Calculated properties

HSE06 hybrid DFT gives Cs3As7 (F-43m) an atomic volume of 101 Å³ per atom. When Cs3As7 (Pbca) is measured, the volume is 36.98 Å³/atom (diffraction).